HISS+SOC predicts that lanthanum fluoride selenide in P63/mmc, no. 194 has a calculated band gap of 2.85 eV. In experiments on it, the band gap is 2.81 eV (powder, diffuse reflectance).

r²SCAN0+SOC gives RbCdSbBr3Cl3 in P1, no. 1 (uniaxial [100] strain of +1.6%) a calculated band gap of 4.53 eV.

hybrid DFT (HSE06) predicts that cadmium chloride in I-42d, no. 122 has a calculated band gap of 4.34 eV. As measured, CdCl2 (phase not stated) has a band gap of 6.7 eV (35 K, approximate, onset of interband transition above exciton peak, reflectance).

evGW0@r²SCAN predicts that Ca2Y4SO7 in R3m, no. 160 has a calculated band gap of 5.73 eV.

HSE12s gives TaTiGe in I4/mmm a calculated band gap of 0.00 eV.

hybrid DFT (HSE06) gives cadmium cyanamide in C2/m, no. 12 a calculated band gap of 3.60 eV.

LC-ωPBE gives La2Y2O4TeSe in Amm2, no. 38 ((001) in-plane biaxial strain of +2%) a calculated band gap of 7.26 eV.

DFT (PBEsol) gives CdHgS2 in P-4m2, no. 115 (2/2 superlattice) a calculated band gap of 0.16 eV.